wurtzite mercury telluride by B3PW91 (remark: doubtful: the run may have ended in a false, metastable or unconverged electronic or spin state) => calculated band-gap energy 0.00 eV; vs experiment: HgTe (F-43m): band gap = 0 eV (a semimetal, at an unstated temperature)
triclinic C4H24Cl2N8NiO8Se4 [P-1] by revPBE0 => calculated band-gap energy 4.94 eV
monoclinic Sn2N3O10 [Cm] by r2SCAN => calculated band-gap energy 0.00 eV
trigonal Ga2BN2Sb [P3m1] by r²SCAN+rVV10 => calculated band-gap energy 0.00 eV
tetragonal Li2RaPbSe4 [I-42m] by HSE06 => calculated band-gap energy 1.71 eV
tetragonal HfCdMg2 [P4/mmm], keeping the TiCdMg2 lattice by HSE12+SOC => calculated band-gap energy 0.00 eV
monoclinic LiC2S2 [C2/m] by PBEsol => calculated band-gap energy 0.76 eV
Ta4MoRuC2N4 [Cm], +1.5% biaxial strain in the (001) plane, other dimensions held by HSE06 => calculated band-gap energy 0.00 eV
tetragonal Pb2ZnSnTe4 [P4/mmm], at p = 1 GPa by SOGGA => calculated band-gap energy 0.00 eV
tetragonal PbCdSe2 [I-42d] by WC => calculated band-gap energy 1.27 eV
SiGe3 [P3m1] by SCAN => calculated band-gap energy 0.27 eV
Ni6AlSe2 [I4mm], on the lattice of Ni6AlTe2 by PBEsol+DMFT => calculated band-gap energy 0.00 eV
monoclinic BeCuGaSe3 [Cc] by HSE06 => calculated band-gap energy 2.13 eV
cubic Zr7Te [Fm-3m] by HSE06 => calculated band-gap energy 0.00 eV
α-carbon tetrafluoride [C2/c], at p = 2 GPa by LDA => calculated band-gap energy 12.07 eV
C6NH6Br3 [P21/m], -2% biaxial strain in the (001) plane by HSE06@PBE => calculated band-gap energy 4.44 eV
trigonal InGeTe3 [P-31m], (0001) biaxial strain, ε = +1% by N12-SX => calculated band-gap energy 0.99 eV
rhombohedral ordered PbS0.2Te0.8 [R-3m] by PBEsol => calculated band-gap energy 0.49 eV
monoclinic tantalum dioxide (TaO2) [P21/c] by HSE06 => calculated band-gap energy 0.94 eV; vs experiment: TaO2 (P42/mnm): band gap = 0.3 eV (film, spectroscopic ellipsometry)
rhombohedral Y3ScO6 [R-3] by HSE06 => calculated band-gap energy 6.22 eV
monoclinic Sr2LuSbO6 [C2/m] by mBJ => calculated band-gap energy 5.14 eV
rhombohedral selenium (Se) [R-3m], at p = 4 GPa by PBEsol+D3(BJ) => calculated band-gap energy 0.00 eV; vs experiment: Se (hexagonal selenium, P3121) at ambient pressure: band gap = 1.8 eV (quoted experimental value)
monoclinic Pb3Ge5Se2Te6 [Cm] by HSE06 => calculated band-gap energy 0.54 eV
tetragonal SrCu4Sb4 [I4/m] by r2SCAN => calculated band-gap energy 0.00 eV